InB2N3 (Cmc21), +1.5% (100) biaxial strain by PBEsol (remark: without LO-TO splitting) -> highest Γ-point phonon frequency 1004 cm⁻¹
Ti2PtAl5 intermetallic (P2) by PBE -> average volume per atom 15.9 Å³/atom
CdSiAs2 (P3m1), P = 2 GPa by LDA -> electronic DOS in a window of about ±0.2 eV centered on the Fermi energy 0.361 states/eV per atom, mean magnitude of the group velocity on the Fermi surface 4.332 10⁵ m/s
Sn7ZnO8 (Cm) by LDA (remark: doubtful: the k-points may have missed a band edge, or a crossing of bands) -> average electron effective mass 0.47 m0
copper selenide CuSe (P4/nmm) by r2SCAN+rVV10 -> average volume per atom 18.9 Å³/atom [expt.: CuSe (P63/mmc): volume 19.31 Å³/atom (diffraction)]
hafnium tantalum niobium carbide HfTa2Nb2C5 (Imm2), under biaxial strain of +3% in the (001) plane, other dimensions fixed by PBE -> electronic DOS in a window of about ±0.2 eV centered on the Fermi energy 0.320 states/eV per atom, strain energy 42.20 meV atom⁻¹, avg. in-plane stress (+ = tension) 18.97 GPa
RhCo intermetallic (R-3m), P = 4 GPa by PBEsol -> net magnetization 1.03 Bohr magnetons per atom
Ga4TeSeS2 (P3m1) by r2SCAN+D3(BJ)+SOC -> ΔHf -0.64 eV per atom